Calculated properties

Q: What does r²SCAN give for the (210) surface of Ba2PdAu (Fm-3m)?
A: The γ_surf is 0.57 J/m^2.

Task: estimate the BEEF-vdW result for LaAgO2 (R-3m).
Answer: cell volume per atom 20.1 Å³/atom

Q: What does r²SCAN give for La2PtGe (P4/mmm)?
A: The cell volume per atom is 25.4 Å³/atom.

Q: What does r2SCAN+rVV10 give for the (110) surface of Zr2Au (I4/mmm)?
A: The WF is 3.93 eV.

Task: estimate the the study of a defect in HSE06 (on r2SCAN's structures) result for P at the S position in Li3CuSiS4 (Pnma).
Answer: E_C − E_D (HSE06) 3.10 eV, E_A − E_VBM of the defect (HSE06) 1.00 eV and HSE06 energy separation between the deepest defect level and the nearest band edge 1.00 eV

Task: estimate the r²SCAN result for the (213) surface of RbPd2S2 (I4/mmm).
Answer: γ_surf 0.10 J/m^2

Task: estimate the PET-MAD, on structures that it relaxed and DFT didn't result for the (101) surface of HoTcSi (Pnma) (remark: on (101), with the saddle 0.61 eV below the gas).
Answer: N2 dissociation barrier starting from the gas-phase molecule, with energies and relaxed structures from a machine-learned interatomic potential 0.00 eV

Task: estimate the DFT code (r2SCAN) result for InSe, doped with 10^15 cm⁻³ Cd, grown at 325 °C with anion share 0.6.
Answer: decimal logarithm of the hole number density per cubic centimetre 15.00, log₁₀(compensating charge density/cm⁻³) 12.72, solid solubility as log10(atoms/cm³) 16.39 and dopant supersaturation -0.193 eV

Q: What does r2SCAN+rVV10 give for half-Heusler TiNiSb?
A: The formation energy is -0.56 eV/atom.

Q: What does r²SCAN give for TiCuSn (P63mc)?
A: The K_0 is 108 GPa.

Experiment gives CaH2 (Pnma) a volume of 12.23 Å³/atom (293 K, diffraction).
Q: What does r2SCAN+rVV10 give for cotunnite-type calcium hydride?
A: The cell volume per atom is 11.7 Å³/atom.

Task: estimate the r²SCAN result for NaAl2F7 (Imma).
Answer: formation energy -3.70 eV/atom

Task: estimate the r2SCAN+rVV10 result for the (001) surface of Ge2OS (P2_1).
Answer: ionisation energy I at the semilocal level 5.13 eV and electron affinity at the semilocal level 3.27 eV

Task: estimate the VASP (PBEsol with hybrid band edges) result for Zn-doped CuI (10^15.1 cm⁻³) grown at 350 °C with an anion share of 0.9.
Answer: decimal logarithm of the hole number density per cubic centimetre 19.34 and acceptor level above the valence band maximum 0.150 eV

Task: estimate the r²SCAN result for BaTh2Cu6 (P6/mmm).
Answer: cell volume per atom 21.1 Å³/atom

Task: estimate the r2SCAN, initial state alone result for Ba2CuO2I (Pmmn) (element: Cu).
Answer: average copper 2p3/2 XPS binding energy (initial-state estimate) 931.14 eV and largest initial-state Cu 2p3/2 core-level shift between any two sites 0.00 eV